{"formula": "TaPt2", "sg": "Cmcm, No. 63", "case": "+0.75% uniaxial deformation along [100]", "xc": "MACE-MPA-0 (machine-learned potential)", "remark": "without LO-TO splitting", "maximum zone-center phonon frequency (no LO-TO splitting) [1/cm]": 166}
{"formula": "Hf2PtSe3Te3", "sg": "Cm, No. 8", "case": "-2% uniaxial deformation along [010]", "xc": "r²SCAN+D3(BJ)", "remark": "without LO-TO splitting", "maximum zone-center phonon frequency (no LO-TO splitting) [1/cm]": 219}
{"formula": "FeSi-type RuSi", "sg": "P213, No. 198", "case": "-1% uniaxial deformation along [110]", "xc": "SOGGA11", "remark": "without LO-TO splitting", "maximum zone-center phonon frequency (no LO-TO splitting) [1/cm]": 440}
{"formula": "Ba2N2H", "sg": "C2/c", "case": "-1% biaxial strain in the (001) plane", "xc": "SevenNet-0 (machine-learned potential)", "remark": "without LO-TO splitting", "maximum zone-center phonon frequency (no LO-TO splitting) [1/cm]": 1327}
{"formula": "LaCuGe2", "sg": "R-3m, No. 166", "xc": "HSE06", "remark": "without LO-TO splitting", "maximum zone-center phonon frequency (no LO-TO splitting) [1/cm]": 197}
{"formula": "beta-cristobalite SiO2", "sg": "I-42d, No. 122", "case": "+3% uniaxial deformation along [100]", "xc": "PBEsol", "remark": "without LO-TO splitting", "maximum zone-center phonon frequency (no LO-TO splitting) [1/cm]": 1127, "expt.": "unstrained SiO2 (rutile (stishovite), P42/mnm): highest zone-centre phonon 967 cm⁻¹ (Raman scattering)"}
{"formula": "Cs2TeS2", "sg": "Cmc21, No. 36", "xc": "HISS", "remark": "without LO-TO splitting", "maximum zone-center phonon frequency (no LO-TO splitting) [1/cm]": 375}
{"formula": "Pb2Sn2S3Se", "sg": "R3m", "xc": "r2SCAN", "remark": "without LO-TO splitting", "maximum zone-center phonon frequency (no LO-TO splitting) [1/cm]": 234}
{"formula": "AgAlTe2", "sg": "I-42d, No. 122", "xc": "optB86b-vdW", "remark": "without LO-TO splitting", "maximum zone-center phonon frequency (no LO-TO splitting) [1/cm]": 308}
{"formula": "In2Al3P3Sb2", "sg": "R3m", "case": "on the lattice of Ga2Al3P3Sb2", "xc": "r2SCAN", "remark": "without LO-TO splitting", "maximum zone-center phonon frequency (no LO-TO splitting) [1/cm]": 468}
{"formula": "Hg3Zn3S2Te4", "sg": "P3m1, No. 156", "xc": "MACE-MPA-0 (machine-learned potential)", "remark": "without LO-TO splitting", "maximum zone-center phonon frequency (no LO-TO splitting) [1/cm]": 261}
{"formula": "ordered Hf0.5Zr0.5Mn2", "sg": "F-43m, No. 216", "case": "-1% uniaxial deformation along [110]", "xc": "PET-OMat-S (machine-learned potential)", "remark": "without LO-TO splitting", "maximum zone-center phonon frequency (no LO-TO splitting) [1/cm]": 312}
{"formula": "RbClF", "sg": "I4/mmm, No. 139", "case": "with the lattice vectors of CsClF", "xc": "r2SCAN", "remark": "without LO-TO splitting", "maximum zone-center phonon frequency (no LO-TO splitting) [1/cm]": 405}
{"formula": "MgAl3O", "sg": "Pm-3m, No. 221", "xc": "MACE-MPA-0 (machine-learned potential)", "remark": "without LO-TO splitting", "maximum zone-center phonon frequency (no LO-TO splitting) [1/cm]": 298}
{"formula": "MgLu2Ag", "sg": "Fm-3m, No. 225", "xc": "HSE06", "remark": "without LO-TO splitting", "maximum zone-center phonon frequency (no LO-TO splitting) [1/cm]": 228}
{"formula": "Ag2GaBSSe3", "sg": "P1, No. 1", "case": "+1% (001) biaxial strain", "xc": "r2SCAN", "remark": "without LO-TO splitting", "maximum zone-center phonon frequency (no LO-TO splitting) [1/cm]": 594}
{"formula": "WCu2In", "sg": "P4/mmm, No. 123", "xc": "PET-MAD-S 1.6 (machine-learned potential)", "remark": "without LO-TO splitting", "maximum zone-center phonon frequency (no LO-TO splitting) [1/cm]": 200}
{"formula": "W2TiMoS8", "sg": "P3m1, No. 156", "xc": "rVV10", "remark": "without LO-TO splitting", "maximum zone-center phonon frequency (no LO-TO splitting) [1/cm]": 434}
{"formula": "FePt3", "sg": "I4/mmm, No. 139", "xc": "r2SCAN", "remark": "without LO-TO splitting", "maximum zone-center phonon frequency (no LO-TO splitting) [1/cm]": 183}
{"formula": "ZrPdP", "sg": "P-62m, No. 189", "xc": "PBEsol", "remark": "without LO-TO splitting", "maximum zone-center phonon frequency (no LO-TO splitting) [1/cm]": 344}
{"formula": "MnMgC2O6", "sg": "R-3", "xc": "HSE06", "remark": "without LO-TO splitting", "maximum zone-center phonon frequency (no LO-TO splitting) [1/cm]": 1482}
{"formula": "B2Al2P3Sb", "sg": "R3m, No. 160", "xc": "PBEsol", "remark": "without LO-TO splitting", "maximum zone-center phonon frequency (no LO-TO splitting) [1/cm]": 762}
{"formula": "Sr3Al2O6", "sg": "I4/mmm, No. 139", "xc": "r2SCAN", "remark": "without LO-TO splitting", "maximum zone-center phonon frequency (no LO-TO splitting) [1/cm]": 739}
{"formula": "Si6CSn2Ge3", "sg": "C2, No. 5", "xc": "BEEF-vdW", "remark": "without LO-TO splitting", "maximum zone-center phonon frequency (no LO-TO splitting) [1/cm]": 618}